DFT results

| Compound | Symmetry | System | Functional | Remark | Result | measured |
|---|---|---|---|---|---|---|
| O2 Si1 | Cc, monoclinic | - | DD-PBE0 | - | computed lowest direct bandgap 10.33 eV | O2 Si1 (P42/mnm): optical gap = 8.75 eV (single crystal, 290 K, optical absorption threshold) |
| As1 Nb1 | I4_1md, tetragonal | under uniaxial strain of -0.75% in the [110] direction | r2SCAN | - | average volume per atom 17.5 Å³ per atom | unstrained As1 Nb1 (I41md): volume = 17.39 Å³/atom (diffraction) |
| VFe3 | Pm-3n | - | r2SCAN | doubtful | DOS near EF (about ±0.2 eV) 0.718 states/eV per atom; near-EF spin polarization -7.18 %; Voigt–Reuss–Hill shear modulus 78.69 GPa; Hill Young's modulus EH 201.4 GPa; C11 348.2 GPa; C12 54.17 GPa | - |
| B2 RuAl | Pm-3m | +0.8% biaxial strain in the (110) plane | r2SCAN | - | average volume per atom 13.4 Å³ per atom | unstrained RuAl (Pm-3m): volume = 13.39 Å³/atom (diffraction) |